Computed values

Q: What does r2SCAN give for the (12-31) surface of Zn<sub>7</sub>Mg<sub>12</sub>Ba<sub>2</sub> in P-6, hexagonal?
A: The r2SCAN energy change on adsorption of CH<sub>4</sub> without dissociation is -0.16 eV.

Q: What does r2SCAN give for the (110) surface of CsCl-type InNi?
A: The r2SCAN energy change on adsorption of H<sub>2</sub>O without dissociation is -0.25 eV.

Q: What does r2SCAN+rVV10 give for NbMgBr<sub>6</sub> in P-31c, trigonal?
A: The E<sub>form</sub> is -1.26 eV per atom.

Q: What does r2SCAN give for Cu<sub>3</sub>LiS<sub>3</sub> in R-3, rhombohedral?
A: The V/N is 16.3 Å³ per atom.

Q: What does a calculation of effective masses (r2SCAN on HSE06's structure, without spin-orbit coupling) give for Zr<sub>2</sub>Sr<sub>3</sub>O<sub>7</sub> in I4/mmm, tetragonal?
A: The electron effective mass in the lightest direction is 0.38 m_e, the electron effective mass in the heaviest direction is 45.46 m_e, the electron DOS mass is 1.08 m_e, the energy separation to the next conduction band at the CBM is 0.20 eV, the minimum interband spacing to the next-higher band over near-edge electron states is 0.15 eV and the absolute CBM offset between spin channels is 0.00 eV.

Q: What does HSE06 give for CuGePS in R3m, rhombohedral?
A: The calculated smallest valence-to-conduction band separation at the same k-point is 0.70 eV and the calculated E<sub>g</sub> (with SOC) is 0.63 eV.

Q: What does HSE06 give for Nb<sub>2</sub>Mg<sub>3</sub>O<sub>8</sub> in I4<sub>1</sub>/a, tetragonal?
A: The E<sub>form</sub> is -2.78 eV per atom.

Q: What does G0W0 with spin-orbit coupling give for TaZn<sub>2</sub>N<sub>3</sub> in Cmc2<sub>1</sub>, orthorhombic?
A: The calculated bandgap is 3.60 eV.
When TaZn2N3 (alloy, P63mc) is measured, the band gap is 2.4 eV (film, UV-Vis absorption).